Calculated properties

According to GGA-PBEsol, AlIn5As6 in #8 (remark: doubtful: it includes the strain energy of another functional's geometry) has an energy of formation of -0.2 eV per atom.
At the PET-OMat-S (machine-learned potential) level, Pd3Co3Sn2 in R-3m shows an elastic constant C11 of 184.6 GPa, an elastic constant C12 of 166.5 GPa, an elastic constant C13 of 99.61 GPa, an elastic constant C33 of 208.2 GPa and an elastic constant C44 of -2.95 GPa.
According to r²SCAN+rVV10, B3N2Sb in #187 (remark: doubtful) has a density of states within about 0.4 eV of the Fermi level of 0.143 states/eV per atom.
At the GGA-PBEsol level, BiRuSc2O6 in #146 (-0.75% biaxial strain in the (0001) plane) (remark: doubtful: the smearing may have much effect on the result) shows a net moment of 0.1 μB per atom.
According to PET-OMat-S (machine-learned potential), B2 ZnNi has a volume of 12 Å³ per atom. As measured, it has a volume of 12.30 Å³/atom (diffraction).
According to PET-OMat-S (machine-learned potential), high quartz (silicon dioxide) (+3% biaxial strain in the (0001) plane, other dimensions held) has an energy relative to the unstrained cell of 21.67 meV/atom and a mean in-plane stress, positive in tension of 7.954 GPa.
At the GGA-PBE level, ordered In0.5Al0.5P0.5As0.5 in #25 (at 2 GPa) (remark: without LO-TO splitting) shows a top optical phonon of 402 cm⁻¹.
According to LDA, Tl2SbBi in #123 has a density of states within about 0.2 eV of the Fermi level of 0.502 states/eV per atom and a mean Fermi velocity of 6.530 10⁵ m/s.
According to PBE0@PBE, alpha-germanium monoselenide (-4.5% uniaxial strain along [001], other dimensions held) has a calculated band gap of 1.3 eV. Experiment gives unstrained GeSe (Pnma) a band gap of 1.08 eV (indirect).
According to GGA-PBE, HfZrGeSiO8 in P-1 (remark: doubtful: it includes the strain energy of another functional's geometry) has an energy of formation of -2.6 eV per atom.
At the PET-OMAD-S (machine-learned potential) level, Mo5WN6 in #12 (+1.12% shear strain between [100] and [001]) shows an energy relative to the unstrained cell of 1.176 meV/atom and a shear stress of 3.320 GPa.
At the SCAN level, AlIn6As4Sb3 in #160 (+2% biaxial strain in the (0001) plane) shows a volume of 31 Å³ per atom.
According to PET-MAD-S 1.6 (machine-learned potential), ordered Ta0.5Nb0.5C in #8 (-3% uniaxial strain along [100]) has an energy relative to the unstrained cell of 7.710 meV/atom and a uniaxial stress, positive in tension of -7.570 GPa.
According to PBE+U, Gd3Cu8Pb4 in P63mc has a volume of 20 Å³ per atom.
At the PET-OMAD-S (machine-learned potential) level, cubic lanthanum aluminum oxide (+3% uniaxial strain along [111]) shows a lowest optical phonon at the zone centre (negative if imaginary) of -48.07 cm⁻¹.
According to optB88-vdW, TiO2 in P42/nmc has a volume of 10 Å³ per atom. In the lab, TiO2 (P42/mnm) shows a volume of 10.39 Å³/atom (300 K, diffraction).